1. tetragonal Cr5Si3: HSEsol spin moment of Cr 3.10 μB, spin moment of Si 0.02 μB
2. CsLu7Se11 in Cmce, orthorhombic: PBE+D3 lattice constant a 15.763 Å, lattice constant b 13.777 Å, lattice constant c 19.403 Å [lab value: a = 15.849, b = 13.858, c = 19.509 Å (293 K, diffraction, on the paper's own axes)]